First-principles data

EAM (force field) gives Co3Ta (P63/mmc) a relative energy vs. the R-3m polymorph of -1.46 meV/atom.

MN15-L predicts that hexagonal diamond Si (P63/mmc) has a computed direct gap E_g,dir of 1.820 eV. In the lab, Si (phase not stated) shows a smallest direct gap of 3.4 eV (4 K).

SOGGA predicts that NiFeNb (Pma2) has a net spin moment of 0.25 Bohr magnetons per atom.

r2SCAN predicts that Rh2NpGe2 (I4/mmm) (+3% uniaxial strain parallel to [001]) has a N(E) within ~0.2 eV of E_F of 0.473 states/eV per atom, an electron spin polarization in an energy window around E_F of 12.26 %, a maximum site-projected spin moment of 3.987 Bohr magnetons, a total energy per atom referenced to zero strain of 6.504 meV/atom and a uniaxial stress σ (positive in tension) of 3.793 GPa.

TASK gives MnPb4Se2Te3 (I4mm) (+2.4% isotropic strain within the (001) plane) (remark: not the ground state) a net spin moment of 0.50 Bohr magnetons per atom.

LDA gives Al5Ti4Rh (P4/mmm) (remark: doubtful: it includes the strain energy of another functional's geometry) a formation energy from the elements of -0.54 eV/atom.

rVV10 gives OsNa2Cl6 (R-3) (-0.5% isotropic strain within the (0001) plane) a maximum site-projected spin moment of 1.269 Bohr magnetons, a total energy per atom referenced to zero strain of 0.161 meV/atom and a mean in-plane stress σ_∥ (positive = tensile) of -0.237 GPa.

BLYP gives TlPtF3 (Pm-3m) a ν_VRH of 0.418, a v_L (polycrystal) of 3.092 km s⁻¹, a shear sound speed (polycrystalline) of 1.158 km s⁻¹ and a Debye temperature from elastic constants of 149.7 K.

r2SCAN gives NiCu4Pt2Rh (I4/mmm) (-1% isotropic strain within the (001) plane) a N(E) within ~0.2 eV of E_F of 1.257 states/eV per atom, a total energy per atom referenced to zero strain of 1.253 meV/atom and a mean in-plane stress σ_∥ (positive = tensile) of -1.736 GPa.

EAM (force field) gives Cu3Ni2Co2 (Imm2) (-1.5% uniaxial strain parallel to [001]) a volume per atom of 11.3 A^3/atom.

SevenNet-l3i5 (machine-learned potential) gives MnV5Cr2 (I4/mmm) a modulus of rigidity (Hill average) of 57.79 GPa, a Hill-averaged Young's modulus of 159.5 GPa, a C11 of 300.9 GPa, a C12 of 182.6 GPa, a C13 of 179.3 GPa and a C33 of 304.4 GPa.

HSE06 gives NiFeF6 (R-3) (remark: doubtful: the cells may be in different spin or electronic states, so their differences needn't come from the stated change) a net spin moment of 0.75 Bohr magnetons per atom.

r2SCAN predicts that NbW5Ta6 (Immm) has a N(E) within ~0.4 eV of E_F of 0.844 states/eV per atom.

PBEsol gives NiPtRhFe (Pmmm) a lattice parameter a of 3.598 angstrom, a length of lattice vector b of 3.746 angstrom, a unit cell dimension c of 3.822 angstrom, a crystal density of 13.30 g/cm³ and an average nearest-neighbor distance of 2.597 angstrom.

HSE06+D3 predicts that 4H-GaSe (+1.2% uniaxial strain parallel to [1-100]) has a lattice parameter a of 3.792 angstrom, a unit cell dimension c of 32.69 angstrom, a crystal density of 4.889 g/cm³, an average nearest-neighbor distance of 2.455 angstrom, a minimum first-shell distance around Se of 2.460 angstrom and a maximum distance from Se to its first-shell neighbors of 2.469 angstrom. Experiment gives unstrained GaSe (4-layer polytype, P63mc) a = 3.755, c = 31.99 Å (crystal structure determination). Experiment gives unstrained GaSe (hexagonal, P63/mmc) a density of 5.03 g/cm³.

PBEsol gives CrPd8 (I4/mmm) (no spin) a N(E) within ~0.4 eV of E_F of 1.540 states/eV per atom and an energy difference ΔE relative to the ferromagnetically initialised solution of 340.1 meV per Cr atom.

LDA predicts that PbGaV4 (P4/mmm) (cell parameters taken from V4GaGe) has a N(E) within ~0.2 eV of E_F of 0.651 states/eV per atom.

vdW-DF-C09 predicts that In3Co3Pd2 (P-62m) has a N(E) within ~0.2 eV of E_F of 1.285 states/eV per atom, an electron spin polarization in an energy window around E_F of -70.66 % and a maximum site-projected spin moment of 1.363 Bohr magnetons.

r2SCAN gives Pb3Ga3Au4 (P3m1) a crystal density of 11.60 g/cm³, an average nearest-neighbor distance of 2.729 angstrom, a lattice parameter a of 4.429 angstrom, a unit cell dimension c of 13.64 angstrom and a Pb-site bond distance averaged over the first neighbor shell of 3.137 angstrom.

PET-MAD-S 1.6 (machine-learned potential) gives Zn3SnPb2As3Sb3 (Cm) a volume per atom of 29.0 A^3/atom.

vdW-DF2 predicts that ZnNiMn2C (P4/mmm) has a N(E) within ~0.2 eV of E_F of 0.829 states/eV per atom, an electron spin polarization in an energy window around E_F of -53.61 % and a maximum site-projected spin moment of 2.158 Bohr magnetons.

PET-OMat-S (machine-learned potential) gives NbTa2HfC3 (R3m) a compression modulus of 231 GPa.

SevenNet-l3i5 (machine-learned potential) gives Mg4Zn3Se5Te2 (R3m) a lowest zone-centre optic mode frequency (negative when imaginary) of -38.36 cm⁻¹.

HSE12s predicts that CdAg2GeSe3Te (Cm) has a computed direct gap E_g,dir of 0.815 eV.